DFT results

monoclinic TiV2NbO8 (space group No. 6), +3% uniaxial deformation along [001], cell otherwise fixed
functional: DFT (LDA)
remark: doubtful: a control may not isolate what it is meant to, or may not be quite as described
DOS within ~0.4 eV of EF: 0.360 states/eV per atom
spin polarisation of the electronic states near the Fermi level: 43.18 %
largest on-site spin moment: 1.217 μ_B

theta-TaN (space group P-6m2)
functional: DFT-PBE
compression modulus: 339 GPa
experiment: bulk modulus 351 GPa (powder, in situ high-pressure X-ray diffraction)

CuPt-ordered Ga2PAs (space group No. 160), under biaxial strain of +1% in the (0001) plane
functional: GW (G0W0 from PBE)
theoretical energy band gap: 1.66 eV
experiment: unstrained Ga2PAs (alloy, F-43m): band gap 2.0 eV (300 K)

HfTi3O8 (space group P2), +2.25% biaxial strain in the (001) plane
functional: DFT-PBE
longest O–X distance (X = first-shell neighbor): 2.246 Å
strain perpendicular to the (001) plane: -1.866 %